First-principles data

[HSE06] α-BaZn2P2: calculated least direct gap = 0.89 eV, calculated band gap with spin-orbit coupling = 0.88 eV
[HSE06] orthorhombic PtTiO4 (Cmmm): calculated least direct gap = 1.33 eV, density = 8.07 g/cm³, energy above competing phases = 15 meV/atom
[HSE06] LiNbO3-type ZnGeO3 (R3c): calculated least direct gap = 3.78 eV, calculated band gap with spin-orbit coupling = 3.77 eV
[r2SCANh] CsBiMgSe3 (P21/m): calculated least direct gap = 2.63 eV, calculated band gap with spin-orbit coupling = 1.79 eV, density = 4.79 g/cm³, energy above competing phases = 14 meV/atom
[HSE06] tetragonal ErZnAsO (P4/nmm) (remark: 4f levels left out): calculated least direct gap = 1.75 eV, calculated band gap with spin-orbit coupling = 1.63 eV
[HSE06] cubic MgCd3Te4 (P-43m): calculated least direct gap = 1.99 eV, calculated band gap with spin-orbit coupling = 1.69 eV
[HSE06] tetragonal AgMg2AlTe4 (I-42m): calculated least direct gap = 2.68 eV, calculated band gap with spin-orbit coupling = 2.45 eV
[HSE06] tetragonal CaCdSi2P4 (I-4): calculated least direct gap = 1.58 eV, calculated band gap with spin-orbit coupling = 1.58 eV
[HSE06] chalcopyrite magnesium germanium diphosphide: calculated least direct gap = 2.11 eV, calculated band gap with spin-orbit coupling = 2.10 eV, density = 2.99 g/cm³, energy above competing phases = 3 meV/atom [measured: MgGeP2 (sphalerite, F-43m): band gap 2.0 eV, density 2.92 g/cm³ (298 K, X-ray)]
[HSE06] SrGa2Si2O8 (C2/c): calculated least direct gap = 5.90 eV
[HSE06] Tb2Sn2O7 (Fd-3m) (remark: 4f levels left out): calculated least direct gap = 4.54 eV, calculated band gap with spin-orbit coupling = 4.53 eV
[HSE06] MgGeAs2 (I-42d): calculated least direct gap = 1.57 eV
[HSE06] trigonal BaMg5As4 (P-3m1): calculated least direct gap = 1.76 eV, calculated band gap with spin-orbit coupling = 1.32 eV
[HSE06] cubic La3Bi5O12 (I-43m): calculated least direct gap = 4.00 eV, calculated band gap with spin-orbit coupling = 3.91 eV, density = 7.49 g/cm³, energy above competing phases = -42 meV/atom
[HSE06] defect chalcopyrite mercury selenogallate: calculated least direct gap = 1.90 eV, calculated band gap with spin-orbit coupling = 1.75 eV [measured: smallest direct gap 1.95 eV (thiogallate, 300 K, optical), band gap 1.95 eV (single crystal, photoelectric measurements)]
[HSE06] PbCu2O2 (C2/c): calculated least direct gap = 1.91 eV, calculated band gap with spin-orbit coupling = 1.72 eV, density = 7.83 g/cm³, energy above competing phases = 0 meV/atom [measured: band gap 1.7 eV (powder, optical measurement)]
[HSE06] triclinic Sr6Nb2O11 (P1): calculated least direct gap = 5.12 eV
[HSE06] scheelite-type europium(II) molybdate: calculated least direct gap = 1.55 eV, density = 5.88 g/cm³, energy above competing phases = -94 meV/atom
[r2SCAN+rVV10] 3R-MoS2 (R3m): calculated least direct gap = 1.79 eV
[HSE06] alpha-lithium metaaluminate (R-3m): calculated least direct gap = 8.56 eV
[HSE06+D3] tetragonal ZnInGaTe4 (I-4): calculated least direct gap = 1.88 eV, calculated band gap with spin-orbit coupling = 1.47 eV, density = 5.96 g/cm³, energy above competing phases = 0 meV/atom
[HSE06] orthorhombic Gd2HfO5 (Cmcm): calculated least direct gap = 5.60 eV, density = 7.42 g/cm³, energy above competing phases = 34 meV/atom
[HSE06] LiTa3O8 (C2/c): calculated least direct gap = 5.08 eV, calculated band gap with spin-orbit coupling = 4.96 eV
[HSE06+D3] orthorhombic Cu2SnTe2S (Cmc21): calculated least direct gap = 0.67 eV, calculated band gap with spin-orbit coupling = 0.52 eV, density = 6.02 g/cm³, energy above competing phases = 44 meV/atom
[HSE06] rhombohedral neodymium oxide fluoride (R-3m) (remark: 4f levels left out): calculated least direct gap = 6.03 eV, calculated band gap with spin-orbit coupling = 6.01 eV
[HSE06] monoclinic Mg2VO3 (C2/m): calculated least direct gap = 3.42 eV, density = 4.31 g/cm³, energy above competing phases = -5 meV/atom
[HSE06] Mg2CdSeS2 (Cmc21): calculated least direct gap = 3.39 eV
[r²SCAN] orthorhombic barium disilicate, without spin polarization: calculated least direct gap = 5.67 eV
[HSE06] rhombohedral yttrium cyanamide (R-3c): calculated least direct gap = 5.31 eV
[HSE06] tetragonal NaAg4F5 (I4/m): calculated least direct gap = 1.80 eV
[HSE06] BaTi(AsO4)2 (C2/m): calculated least direct gap = 4.39 eV
[HSE06] tetragonal CuIn2PS2 (I-4m2): calculated least direct gap = 0.99 eV